{"compound": "Pb2Sn2Te3Se", "space_group": "Cm", "method": "r2SCAN", "volume per atom [Å³ per atom]": 32.3}
{"compound": "Hf₂Sn₂PtS₁₀", "space_group": "P3̄m1, no. 164", "method": "TM", "electron band mass [mₑ]": 0.62}
{"compound": "Zr₂GaN", "space_group": "R3̄m, no. 166", "method": "HSE06", "N(E) within ~0.2 eV of EF [states/eV per atom]": 0.304, "Fermi velocity averaged over the Fermi surface [10⁵ m/s]": 5.250, "polycrystalline shear modulus in the Voigt-Reuss-Hill approximation [GPa]": 89.67, "E_VRH [GPa]": 225.1, "single-crystal elastic constant C11 [GPa]": 292.8, "single-crystal elastic constant C12 [GPa]": 74.90}
{"compound": "lead hafnium oxide (PbHfO₃)", "space_group": "C2/m, no. 12", "method": "CHGNet 0.3.0 (machine-learned potential)", "volume per atom [Å³ per atom]": 15.6, "experiment": "PbHfO3 (Pbam): volume = 14.12 Å³/atom (diffraction)"}
{"compound": "YAuTe2", "space_group": "R-3m", "method": "PET-OMAD-S (machine-learned potential)", "min. optical phonon freq. at Γ (imag. as negative) [cm⁻¹]": 42.96}
{"compound": "Bi₃SbS₄F₄", "space_group": "Pm, no. 6", "method": "PET-MAD-S 1.6+D3(BJ) (machine-learned potential)", "volume per atom [Å³ per atom]": 18.7}
{"compound": "Cd₂Hg₃S₃Se₂", "space_group": "Imm2, no. 44", "system": "-1.2% isotropic strain within the (001) plane", "method": "r2SCAN", "computed band gap [eV]": 0.19}
{"compound": "YGaCu2Te4", "space_group": "P2/m", "method": "r2SCAN", "formation enthalpy [eV per atom]": -0.55}
{"compound": "InGa₂Ge", "space_group": "P4/mmm, no. 123", "method": "OFR2", "volume per atom [Å³ per atom]": 19.8}
{"compound": "Ti₂VMo₂", "space_group": "R3̄m, no. 166", "method": "PBEsol", "min. optical phonon freq. at Γ (imag. as negative) [cm⁻¹]": 179.4, "ab-plane electron-phonon resistivity at room temperature [micro-ohm cm]": 46.04, "phonon-limited resistivity along the c axis at room temperature [micro-ohm cm]": 41.36, "total EPC strength λ": 0.951, "electron MFP at room temperature [nm]": 1.950}
{"compound": "Ti₂RhPtGa₂", "space_group": "P6̄m2, no. 187", "method": "MS-PBEl", "N(E) within ~0.2 eV of EF [states/eV per atom]": 0.596}
{"compound": "Fr₂KI₃", "space_group": "P3̄m1, no. 164", "method": "PBEsol", "computed band gap [eV]": 3.53}
{"compound": "InGa₆P₇", "space_group": "R3m, no. 160", "method": "GFN1-xTB (tight binding)", "volume per atom [Å³ per atom]": 22.8}
{"compound": "LaScCu₂", "space_group": "P4/mmm, no. 123", "system": "constrained to the LaScZn₂ lattice", "method": "HSE06", "N(E) within ~0.2 eV of EF [states/eV per atom]": 0.711, "Fermi velocity averaged over the Fermi surface [10⁵ m/s]": 4.948}
{"compound": "Mg2ZrIn", "space_group": "P4/mmm", "method": "SOGGA11", "N(E) within ~0.2 eV of EF [states/eV per atom]": 0.521, "Fermi velocity averaged over the Fermi surface [10⁵ m/s]": 4.293, "polycrystalline shear modulus in the Voigt-Reuss-Hill approximation [GPa]": 39.23, "E_VRH [GPa]": 95.86, "single-crystal elastic constant C11 [GPa]": 97.72, "single-crystal elastic constant C12 [GPa]": 52.44}
{"compound": "Zr2VB4", "space_group": "Immm", "system": "-2.4% biaxial strain in the (001) plane", "method": "PBEsol", "volume per atom [Å³ per atom]": 10.5}
{"compound": "Ti6HfAl", "space_group": "P-6m2", "system": "+1% biaxial strain in the (0001) plane, other dimensions held", "method": "PBEsol", "min. optical phonon freq. at Γ (imag. as negative) [cm⁻¹]": 88.63}
{"compound": "Ag₂AlGaS₂Te₂", "space_group": "P1, no. 1", "method": "PBEsol", "harmonic average of the effective mass of holes over crystal directions [mₑ]": 0.251, "polycrystalline shear modulus in the Voigt-Reuss-Hill approximation [GPa]": 19.36, "E_VRH [GPa]": 52.34, "highest Γ-point phonon frequency of the simulation cell [cm⁻¹]": 411.1, "energy relative to the composition-weighted average of AgAlSTe and AgGaSTe in their Cc forms [meV per atom]": 0.667, "Hill-averaged Poisson ratio": 0.351}
{"compound": "Zr₂CN", "space_group": "P3m1, no. 156", "system": "constrained to the Ti₂CN lattice", "method": "HSE06", "N(E) within ~0.4 eV of EF [states/eV per atom]": 0.163}
{"compound": "CaMo₂O₄", "space_group": "I4₁/amd, no. 141", "method": "BEEF-vdW", "maximum local spin moment [Bohr magnetons]": 1.961}
{"compound": "ZrTaAlC", "space_group": "P6₃mc, no. 186", "method": "PET-OMat-S (machine-learned potential)", "bulk modulus B0 [GPa]": 148}
{"compound": "BaNiPF", "space_group": "P4/nmm", "system": "-1.6% biaxial strain in the (001) plane", "method": "HSE06", "N(E) within ~0.2 eV of EF [states/eV per atom]": 0.283}
{"compound": "BiIn₃Se₆", "space_group": "Pm, no. 6", "method": "PET-OMat-S+D3(BJ) (machine-learned potential)", "formation enthalpy [eV per atom]": -0.48}
{"compound": "Ti4C2SbAs", "space_group": "P-6m2", "method": "PBEsol", "N(E) within ~0.2 eV of EF [states/eV per atom]": 0.536, "polycrystalline shear modulus in the Voigt-Reuss-Hill approximation [GPa]": 93.68, "E_VRH [GPa]": 236.4, "single-crystal elastic constant C11 [GPa]": 262.9, "single-crystal elastic constant C12 [GPa]": 123.9, "single-crystal elastic constant C13 [GPa]": 105.1}